First-principles data

When GdRhSi (Pnma, #62) is calculated with SevenNet-l3i5 (machine-learned potential), the shear modulus (Hill average) is 40.19 GPa, the Young's modulus (Hill average) is 108.3 GPa, the Poisson's ratio (Hill average) is 0.348, the longitudinal speed of sound in a polycrystal is 4.474 km/s, the transverse speed of sound in a polycrystal is 2.163 km/s and the elastic Debye temperature is 273.3 K.

We ran WC on B8 MgTe and found that its shear modulus (Hill average) is 23.95 GPa, its Young's modulus (Hill average) is 61.92 GPa, its elastic constant C11 is 80.28 GPa, its elastic constant C12 is 37.70 GPa, its elastic constant C13 is 28.43 GPa and its elastic constant C33 is 98.20 GPa.

When K2TeBr4I2 (C2/m, #12) is calculated with MACE-MPA-0 (machine-learned potential), the shear modulus (Hill average) is 2.41 GPa, the Young's modulus (Hill average) is 6.48 GPa, the Poisson's ratio (Hill average) is 0.345, the longitudinal speed of sound in a polycrystal is 1.714 km/s, the transverse speed of sound in a polycrystal is 0.833 km/s and the elastic Debye temperature is 80.55 K.

We ran PBEsol on Cd2Hg2STe3 (R3m, #160) and found that its shear modulus (Hill average) is 13.61 GPa, its Young's modulus (Hill average) is 36.99 GPa, its elastic constant C11 is 65.32 GPa, its elastic constant C12 is 33.89 GPa, its elastic constant C13 is 30.79 GPa and its elastic constant C33 is 73.07 GPa.

When In3AlP2Sb2 (Cmm2) is calculated with PBEsol, the shear modulus (Hill average) is 26.39 GPa, the Young's modulus (Hill average) is 68.32 GPa, the highest zone-centre vibration of the computed cell is 364.6 cm⁻¹, the Poisson's ratio (Hill average) is 0.294, the Vickers hardness (empirical estimate) is 3.985 GPa and the longitudinal speed of sound in a polycrystal is 4.273 km/s.

In the lab, GeTe (R3m) shows a shear modulus of 23.4 GPa (ultrasonic pulse-echo time of flight), a Young's modulus of 50.9 GPa (resonant ultrasound spectroscopy at room temperature) and a Poisson's ratio of 0.27 (resonant ultrasound spectroscopy at room temperature). We ran r2SCAN+rVV10 on β-GeTe and found that its shear modulus (Hill average) is 48.26 GPa, its Young's modulus (Hill average) is 111.2 GPa, its elastic constant C11 is 169.7 GPa, its elastic constant C12 is -4.98 GPa, its elastic constant C44 is 31.72 GPa and its Poisson's ratio (Hill average) is 0.152.

We ran SevenNet-l3i5 (machine-learned potential) on SiGeBi6O14 (C2, #5) and found that its shear modulus (Hill average) is 39.00 GPa, its Young's modulus (Hill average) is 106.0 GPa, its highest zone-centre vibration of the computed cell is 624.9 cm⁻¹, its Poisson's ratio (Hill average) is 0.359, its longitudinal speed of sound in a polycrystal is 4.536 km/s and its transverse speed of sound in a polycrystal is 2.127 km/s.

We ran PET-MAD-S 1.6+D3(BJ) (machine-learned potential) on CuAg3Zn2Si2S8 (C2, #5) and found that its shear modulus (Hill average) is 19.15 GPa, its Young's modulus (Hill average) is 52.61 GPa, its highest zone-centre vibration of the computed cell is 508.0 cm⁻¹, its energy of mixing from Cu2ZnSiS4 and Ag2ZnSiS4 in the I-4 structure is 3.900 meV/atom, its Poisson's ratio (Hill average) is 0.373 and its longitudinal speed of sound in a polycrystal is 4.646 km/s.

We ran PET-OMat-S (machine-learned potential) on Zr2TeSe (Amm2, #38) and found that its shear modulus (Hill average) is 57.38 GPa, its Young's modulus (Hill average) is 143.5 GPa, its highest zone-centre vibration of the computed cell is 212.5 cm⁻¹, its energy of mixing from ZrTe and ZrSe in the P63/mmc structure is 33.44 meV/atom, its Poisson's ratio (Hill average) is 0.251 and its longitudinal speed of sound in a polycrystal is 4.859 km/s.

When Ta3V2C5 (C2/m, #12) is calculated with PET-OMAD-S (machine-learned potential), the shear modulus (Hill average) is 171.2 GPa, the Young's modulus (Hill average) is 426.1 GPa, the Poisson's ratio (Hill average) is 0.245, the longitudinal speed of sound in a polycrystal is 6.635 km/s, the transverse speed of sound in a polycrystal is 3.857 km/s and the elastic Debye temperature is 588.0 K.

We ran SevenNet-0 (machine-learned potential) on Ru3Ni (P-6m2) and found that its shear modulus (Hill average) is 53.84 GPa, its Young's modulus (Hill average) is 152.2 GPa, its elastic constant C11 is 391.8 GPa, its elastic constant C12 is 308.4 GPa, its elastic constant C13 is 205.7 GPa and its elastic constant C33 is 412.6 GPa.

When Sc2AuAl3 (P6_3/mmc, #194) is calculated with PET-OMAD-S (machine-learned potential), the shear modulus (Hill average) is 57.84 GPa, the Young's modulus (Hill average) is 144.3 GPa, the elastic constant C11 is 172.3 GPa, the elastic constant C12 is 47.46 GPa, the elastic constant C13 is 61.96 GPa and the elastic constant C33 is 170.8 GPa.

When Mg2ScSn3 (Cmmm, #65) is calculated with PET-OMat-S (machine-learned potential), the shear modulus (Hill average) is 15.43 GPa, the Young's modulus (Hill average) is 42.34 GPa, the Poisson's ratio (Hill average) is 0.372, the longitudinal speed of sound in a polycrystal is 3.773 km/s, the transverse speed of sound in a polycrystal is 1.700 km/s and the elastic Debye temperature is 199.8 K.

When Pb3P2Se6 (P-3) is calculated with PET-OMAD-S (machine-learned potential), the shear modulus (Hill average) is 9.29 GPa, the Young's modulus (Hill average) is 25.56 GPa, the elastic constant C11 is 43.69 GPa, the elastic constant C12 is 30.61 GPa, the elastic constant C13 is 25.22 GPa and the elastic constant C33 is 59.76 GPa.

We ran r²SCAN on Rb2Na2Cd2TeSe3 (Pm, #6) and found that its shear modulus (Hill average) is 5.60 GPa, its Young's modulus (Hill average) is 15.17 GPa, its energy of mixing from RbNaCdTe2 and RbNaCdSe2 in the P2/m structure is 5.005 meV/atom, its Poisson's ratio (Hill average) is 0.354, its longitudinal speed of sound in a polycrystal is 2.430 km/s and its transverse speed of sound in a polycrystal is 1.156 km/s.

When Au4InSnSb2 (I4/mmm) is calculated with MACE-MPA-0 (machine-learned potential), the shear modulus (Hill average) is 11.99 GPa, the Young's modulus (Hill average) is 33.84 GPa, the elastic constant C11 is 121.6 GPa, the elastic constant C12 is 34.02 GPa, the elastic constant C13 is 34.95 GPa and the elastic constant C33 is 123.2 GPa.

When KNaRu2O6 (C2/c, #15) is calculated with r²SCAN (remark: not the ground state), the shear modulus (Hill average) is 9.32 GPa, the Young's modulus (Hill average) is 24.52 GPa, the largest spin moment on one atom is 0.482 μB, the Poisson's ratio (Hill average) is 0.315, the longitudinal speed of sound in a polycrystal is 3.277 km/s and the transverse speed of sound in a polycrystal is 1.702 km/s.

We ran MACE-MPA-0 (machine-learned potential) on Mn5Fe7Co2Ge2 (Pm, #6) and found that its shear modulus (Hill average) is 59.47 GPa, its Young's modulus (Hill average) is 156.7 GPa, its highest zone-centre vibration of the computed cell is 266.4 cm⁻¹, its energy of mixing from Fe6CoGe and Mn6CoGe in the R-3m structure is 31.68 meV/atom, its Poisson's ratio (Hill average) is 0.318 and its longitudinal speed of sound in a polycrystal is 5.229 km/s.

We ran PET-OMat-S (machine-learned potential) on TiNb2Zn6 (P6/mmm, #191) and found that its shear modulus (Hill average) is 68.28 GPa, its Young's modulus (Hill average) is 171.7 GPa, its elastic constant C11 is 219.9 GPa, its elastic constant C12 is 63.10 GPa, its elastic constant C13 is 82.87 GPa and its elastic constant C33 is 167.5 GPa.

When BaRh3Ge2 (P6/mmm, #191) is calculated with HSEsol, the shear modulus (Hill average) is 82.40 GPa, the Young's modulus (Hill average) is 209.2 GPa, the elastic constant C11 is 239.6 GPa, the elastic constant C12 is 70.15 GPa, the elastic constant C13 is 117.1 GPa and the elastic constant C33 is 300.5 GPa.

We ran rigid-ion Morse (force field) on BaSr2Si3O9 (R3m) and found that its shear modulus (Hill average) is 64.84 GPa, its Young's modulus (Hill average) is 169.2 GPa, its highest zone-centre vibration of the computed cell is 942.2 cm⁻¹, its energy of mixing from BaSiO3 and SrSiO3 in the R-3m structure is 8.095 meV/atom, its Poisson's ratio (Hill average) is 0.305 and its longitudinal speed of sound in a polycrystal is 6.721 km/s.

We ran SevenNet-l3i5 (machine-learned potential) on CoCrP2 (P2_1/m, #11) and found that its shear modulus (Hill average) is 82.04 GPa, its Young's modulus (Hill average) is 214.3 GPa and its Poisson's ratio (Hill average) is 0.306.

When Ti2VNb2Cr2 (C2/m, #12) is calculated with MACE-MPA-0 (machine-learned potential), the shear modulus (Hill average) is 27.01 GPa, the Young's modulus (Hill average) is 76.64 GPa, the highest zone-centre vibration of the computed cell is 253.4 cm⁻¹, the energy of mixing from Ti3Nb2Cr2 and V3Nb2Cr2 in the C2/m structure is 16.12 meV/atom, the Poisson's ratio (Hill average) is 0.419 and the longitudinal speed of sound in a polycrystal is 5.345 km/s.

When Zr2Zn3 (Cmcm) is calculated with MACE-MPA-0 (machine-learned potential), the shear modulus (Hill average) is 48.51 GPa, the Young's modulus (Hill average) is 121.6 GPa, the Poisson's ratio (Hill average) is 0.253, the longitudinal speed of sound in a polycrystal is 4.573 km/s, the transverse speed of sound in a polycrystal is 2.629 km/s and the elastic Debye temperature is 332.2 K.

When Mg2Ni3In (P6_3/mmc, #194) is calculated with MACE-MPA-0 (machine-learned potential), the shear modulus (Hill average) is 31.56 GPa, the Young's modulus (Hill average) is 84.79 GPa, the elastic constant C11 is 138.4 GPa, the elastic constant C12 is 60.26 GPa, the elastic constant C13 is 65.90 GPa and the elastic constant C33 is 152.8 GPa.

We ran PET-OMat-S (machine-learned potential) on Ti3MoWRh (I4/mmm) and found that its shear modulus (Hill average) is 43.95 GPa, its Young's modulus (Hill average) is 121.9 GPa, its highest zone-centre vibration of the computed cell is 283.0 cm⁻¹, its energy of mixing from Ti3Mo2Rh and Ti3W2Rh in the P4/mmm structure is 1.397 meV/atom, its Poisson's ratio (Hill average) is 0.386 and its longitudinal speed of sound in a polycrystal is 5.038 km/s.

We ran PET-OMat-S (machine-learned potential) on Ni2BiSbAsP (P21) and found that its shear modulus (Hill average) is 40.70 GPa, its Young's modulus (Hill average) is 107.5 GPa, its highest zone-centre vibration of the computed cell is 289.3 cm⁻¹, its energy of mixing from Ni2BiSbAs2 and Ni2BiSbP2 in the P21 structure is 13.96 meV/atom, its Poisson's ratio (Hill average) is 0.320 and its longitudinal speed of sound in a polycrystal is 4.287 km/s.

We ran PET-MAD-S 1.6 (machine-learned potential) on Bi6SbAs3Se4 (P1, #1) and found that its shear modulus (Hill average) is 14.73 GPa, its Young's modulus (Hill average) is 38.50 GPa, its highest zone-centre vibration of the computed cell is 209.1 cm⁻¹, its energy of mixing from Bi3Sb2Se2 and Bi3As2Se2 in the C2/m structure is 5.003 meV/atom, its Poisson's ratio (Hill average) is 0.307 and its longitudinal speed of sound in a polycrystal is 2.651 km/s.

When Sr2Rh4ZnSn3 (P-4m2, #115) is calculated with PET-OMat-S (machine-learned potential), the shear modulus (Hill average) is 26.72 GPa, the Young's modulus (Hill average) is 72.90 GPa, the elastic constant C11 is 126.0 GPa, the elastic constant C12 is 60.17 GPa, the elastic constant C13 is 77.21 GPa and the elastic constant C33 is 124.9 GPa.

When Sn2PbCdS4 (P4/mmm) is calculated with PET-MAD-S 1.6 (machine-learned potential), the shear modulus (Hill average) is 26.96 GPa, the Young's modulus (Hill average) is 70.08 GPa, the highest zone-centre vibration of the computed cell is 148.7 cm⁻¹, the Poisson's ratio (Hill average) is 0.300, the longitudinal speed of sound in a polycrystal is 4.005 km/s and the transverse speed of sound in a polycrystal is 2.142 km/s.

We ran EAM (force field) on TaPt8 (I4/mmm, #139) and found that its shear modulus (Hill average) is 45.79 GPa, its Young's modulus (Hill average) is 129.4 GPa, its elastic constant C11 is 327.2 GPa, its elastic constant C12 is 190.0 GPa, its elastic constant C13 is 229.0 GPa and its elastic constant C33 is 275.1 GPa.

We ran PBEsol on Zn3NiO4 (Cmmm, #65) (remark: not the ground state) and found that its shear modulus (Hill average) is 69.21 GPa, its Young's modulus (Hill average) is 185.6 GPa, its highest zone-centre vibration of the computed cell is 509.6 cm⁻¹, its largest spin moment on one atom is 1.544 μB, its Poisson's ratio (Hill average) is 0.341 and its longitudinal speed of sound in a polycrystal is 6.412 km/s.